Computed values

With DFT-LDA, we obtain for Rh a volume per atom of 13 Å³ per atom. As measured, it has a volume of 13.75 Å³/atom (diffraction). Calculations on trigonal Mg3SSeTe in P3m1 with DFT (PBE) yield a crystallographic density D$_x$ of 3.097 g cm⁻³, a ⟨d$_{NN}$⟩ of 2.569 Å, a cell length a of 4.277 Å, a c of 10.54 Å and a mean distance between the magnesium site and the 4 closest atoms of 2.630 Å. With SCAN, we obtain for 3C-AlN (uniaxial [111] strain of +1.6%) a calculated bandgap of 3.9 eV. In experiments on unstrained AlN (zincblende, F-43m), the band gap is 5.4 eV (indirect). With SCAN, we obtain for an atomically thin sheet of TaHf$_3$S$_6$Se$_2$ a work function Φ of 5.3 eV. With DFT (PBE), we obtain for Cu$_2$TeSe in P$\bar{6}$m2, no. 187 a volume per atom of 19 Å³ per atom. With WC, we obtain for Sn$_5$CdO$_6$ in Cm, no. 8 (remark: doubtful: it includes the strain energy of another functional's geometry) a formation energy per atom of -1.2 eV per atom. Calculations on an atomically thin sheet of InLiCl$_4$ with PBE+D3(BJ) yield a calculated E$_g$^dir of 3.440 eV. Calculations on NiNb in P$\bar{6}$m2, no. 187 with DFT (PBEsol) yield a crystallographic density D$_x$ of 8.936 g cm⁻³, a ⟨d$_{NN}$⟩ of 2.662 Å, a cell length a of 2.763 Å, a c of 4.261 Å and a mean distance between the nickel site and the 12 closest atoms of 2.712 Å. With MACE-MPA-0 (machine-learned potential), we obtain for NbTa$_2$Si$_6$ in C222, no. 21 a formation energy per atom of -0.5 eV per atom. With DFT-LDA, we obtain for Ga2AlPSb2 in Imm2 a calculated bandgap of 0.3 eV. With SevenNet-0 (machine-learned potential), we obtain for CoIr2NiSi4 in Pm (-0.5% biaxial strain in the (001) plane) a volume per atom of 13 Å³ per atom. Calculations on TaWMoSi6 in Cm with DFT (PBEsol) yield a formation energy per atom of -0.5 eV per atom.